4H-SiC, +1.6% strain applied along the [11-20] axis by MN15-L → calculated bandgap energy 2.4 eV [measured: unstrained SiC (4H, P63mc): band gap = 3.3 eV (approximate)]
ZrCl4 (I-42m) by r2SCAN+D3(BJ) → mean atomic volume 31 Å³/atom [measured: ZrCl4 (P2/c): volume = 27.82 Å³/atom (diffraction)]
BiSb3S2Te4 (R3m) by HISS → calculated bandgap energy 1.0 eV
Hf2Ti3N4 (P-3m1) by r2SCAN meta-GGA → E_form -1.7 eV atom⁻¹
K2NaInI4 (P2/m), +1.5% strain applied along the [010] axis by DFT-LDA → mean atomic volume 38 Å³/atom
BeZn3Se4 (Pm) by r2SCAN meta-GGA (remark: without LO-TO splitting) → highest Γ-point phonon frequency 470 cm^-1
CaMgSe2 (R3m) by DFT (PBEsol) → E_form -1.6 eV atom⁻¹
GeInSbSe (P3m1), on the lattice of GeGaSbSe by TPSSh → calculated E_g^dir 0.759 eV
HfTeH2 (R3m) by r2SCAN meta-GGA → E_form -0.6 eV atom⁻¹
CaRhZn5 (P4/mmm) by HSE06 hybrid DFT → D(E) averaged from about 0.2 eV below to about 0.2 eV above E_F 0.427 states/eV per atom
Hf7ZrAl4 (Cm) by r2SCAN+D3(BJ) → E_form -0.2 eV atom⁻¹
MoSi2C3 (I-4m2) by MS1 → E_form 0.3 eV atom⁻¹
Y2ZrO5 (Cmcm) by HSE06 hybrid DFT → calculated bandgap energy 3.5 eV
Y2In2Se (C2/m) by DFT-LDA → D(E) averaged from about 0.4 eV below to about 0.4 eV above E_F 0.288 states/eV per atom
VH4O2Br2 (C2/m) by DFT (PBEsol) (remark: not the ground state) → largest normal-mode wavenumber at the simulation cell's Brillouin-zone center 3404 cm^-1, largest local magnetic moment (spin contribution) 2.304 μB
ZnHfO3 (R3c) by HSE06 hybrid DFT → E_form -2.7 eV atom⁻¹
RbKAuP (Ama2) by DFT (PBEsol) (remark: doubtful) → static relative permittivity 13
V5Fe (Cmmm) by MACE-MPA-0 (machine-learned potential) (remark: without LO-TO splitting) → highest Γ-point phonon frequency 280 cm^-1
Cs2CoS2F (P-3m1) by SOGGA11 → softest optical mode frequency at q = 0 (negative if unstable) 31.16 cm^-1
HfSe3 (P21/m) by optB88-vdW → softest optical mode frequency at q = 0 (negative if unstable) 45.19 cm^-1
Ge2S3Te (P3m1) by DFT-LDA → mean atomic volume 20 Å³/atom
KSnFI2 (P21/m), ε_biax = -1.5% in the (001) plane by SevenNet-l3i5+D3(BJ) (machine-learned potential) (remark: doubtful: it relaxed to a cell whose proportions differ from the given one's by over 8%) → total energy per atom referenced to zero strain 0.881 meV per atom, mean in-plane normal stress in the tension-positive convention -0.297 GPa
CsKZrF6 (P312), ε_biax = -1.5% in the (10-10) plane by DFT-LDA → total energy per atom referenced to zero strain 0.588 meV per atom, mean in-plane normal stress in the tension-positive convention -0.304 GPa
Y3RhGa3Si2 (P-62m) by DFT (PBEsol) → mean atomic volume 19 Å³/atom